Computed values

InGaBP3 (Cm), neutral In vacancy, 36-atom cell, from the pure elements by r²SCAN -> ΔEf 3.2 eV
Zr2Ti3NbN6 (Pmm2) by r2SCAN+rVV10 -> D(E) averaged from about 0.4 eV below to about 0.4 eV above EF 0.411 states/eV per atom
CeCo2Ge2 (I4/mmm), (100) surface, 8.0 Å film by GGA-PBEsol -> workfunction 4.1 eV
CsRbSb2S4 (C2), (100) surface, 15.8 Å film by PET-OMat-S+D3(BJ) (machine-learned potential) -> E_surf 0.3 J/m^2
ordered Cd0.4Hg0.4Zn0.2Se0.4S0.6 (Cm, no. 8) by PBEsol+D3 (remark: doubtful: the gap is so narrow that the bands may be inverted) -> average electron effective mass 0.04 mₑ
orthorhombic YTiO3, scandium substituting for yttrium, 1/8 substitution by r²SCAN -> lattice parameter a 5.683 angstrom, b lattice parameter 7.579 angstrom, lattice constant c 5.281 angstrom, doped-site bond distance d_avg, averaged over the 8 nearest neighbours 2.372 angstrom, volumetric strain based on volume per atom -1.128 %
Ni, antimony at a substitutional site, 1/27 substitution by TM (remark: doubtful: it includes the strain energy of another functional's geometry) -> energy of substitution -0.4 eV
Sr-Pt-Ga compound SrPt6Ga4 (P-6m2, no. 187), lead substituting for gallium (9-fold site), 1/12 substitution by vdW-DF-cx -> D(E) averaged from about 0.4 eV below to about 0.4 eV above EF 0.379 states/eV per atom
AgBC4P4 (P-43m, no. 215) by GGA-PBEsol -> relative permittivity εr (electronic contribution, averaged over directions) 3.885, orientationally averaged refractive index in the long-wavelength limit 1.971, signed birefringence (nε − nω) 0.000
Ag3SbS2Se2 (P1, no. 1) by HSE -> theoretical energy band gap 0.9 eV
ordered Cd0.5Hg0.5S0.5Se0.5 (Cm, no. 8), bromine substituting for sulfur (site 1 of 4), 1/8 substitution by SOGGA -> theoretical HOMO-LUMO gap 0.000 eV
Cs2GeCl4Br2 (I4/mmm) by AM05 -> cell volume per atom 33 Å³ per atom
Hf-Nb-Ga compound HfNb2Ga2 (P4/mbm, no. 127), (100)-oriented surface, 10.5 Å thick film by HISS -> workfunction 4.0 eV
PtTiNb2S8 (P3m1), W substituting for Nb (site 2 of 2), 1 in 8 by r2SCAN+D3(BJ) -> energy of substitution 1.9 eV
Ni-Mn-Fe compound Ni2MnFe (C2, no. 5) by PBEsol+DMFT -> theoretical energy band gap 0.0 eV
Mo3AsP2 (R32) by LDA (remark: doubtful: it includes the strain energy of another functional's geometry) -> formation energy referenced to the P-6m2 phases of MoP and MoAs 17.69 meV/atom
Rb2Sb2SSe3 (P1), I substituting for Se (site 1 of 3), 1 in 12 by HSE -> theoretical largest Eg near the Fermi energy 1.249 eV, theoretical HOMO-LUMO gap 1.249 eV, total spin moment per cell 1 μ_B, largest local magnetic moment (spin contribution) 0.312 μ_B
La4GeTe3 (Cmmm, no. 65), sulfur substituting for tellurium (site 2 of 2), 1/12 substitution by GGA-PBEsol -> D(E) averaged from about 0.4 eV below to about 0.4 eV above EF 0.458 states/eV per atom
Ag6Ga4Al2Se5S7 (P1, no. 1) by PET-OMat-S+D3(BJ) (machine-learned potential) -> cell volume per atom 22 Å³ per atom
Ba-Al compound Ba3Al4 (Immm, no. 71) by GGA-PBEsol -> cell volume per atom 34 Å³ per atom
α-SnO (P4/nmm) by LDA -> D(E) averaged from about 0.4 eV below to about 0.4 eV above EF 0.069 states/eV per atom
ordered Hg0.5Zn0.5S (R3m, no. 160) by HSE -> theoretical direct band gap 1.423 eV
Pd-Ni-Cu-Sn compound Pd4NiCuSn2 (Pmmm, no. 47) by r²SCAN -> D(E) averaged from about 0.4 eV below to about 0.4 eV above EF 0.383 states/eV per atom
Sr3SiS (Imma) by vdW-DF -> hole conductivity effective mass (directional harmonic mean) 1.387 mₑ
La-Ni-Cu-Ga compound LaNiCuGa (R3m, no. 160), (11-20)-oriented surface, 8.4 Å thick film by r²SCAN -> D(E) averaged from about 0.2 eV below to about 0.2 eV above EF 0.738 states/eV per atom
Ca3V2O8 (R-3m) by r²SCAN -> photon energy at which the absorption coefficient reaches 10 μm⁻¹ 4.149 eV, spectral reflectance at 589 nm 13.67 %, index of refraction at 589 nm 2.173, optical extinction coefficient at a wavelength of 589 nm 0.000, index of refraction at 193 nm 2.011, optical extinction coefficient at a wavelength of 193 nm 1.043 [experiment: Ca3V2O8 (R3c): refractive index = 1.89 (single crystal)]
ordered W0.5Mo0.5, (111)-oriented film, t ≈ 7 Å, outermost W atoms replaced with Nb by HSE -> theoretical energy band gap 0.0 eV
K2B2S7 (P-1, no. 2), barium substituting for potassium, 1/8 substitution by vdW-DF2 (remark: doubtful: it includes the strain energy of another functional's geometry) -> energy of substitution -1.0 eV
gold cobalt sulfide AuCoS2 (P2/c, no. 13), (010)-oriented surface, 6.6 Å thick film by LDA (remark: doubtful: it includes the strain energy of another functional's geometry) -> E_surf 1.0 J/m^2
tin titanium oxide Sn2TiO4 (P42/mbc, no. 135), palladium substituting for tin, 1/8 substitution by revPBE0 (remark: doubtful) -> theoretical largest Eg near the Fermi energy 1.381 eV [experiment: Sn2TiO4 (P42/mbc): optical gap = 1.5 eV (roughly, the onset of the photovoltage, at an unstated temperature, by surface photovoltage spectroscopy, on a powder)]
Hf2CuZn6 (P-3m1), neutral Zn-on-Hf antisite, 27-atom cell by optB88-vdW -> D(E) averaged from about 0.4 eV below to about 0.4 eV above EF 0.527 states/eV per atom
marcasite FeS2, neutral iron self-interstitial, 24-atom simulation cell, Fe-rich chemical potentials by GGA-PBEsol -> ΔEf 2.4 eV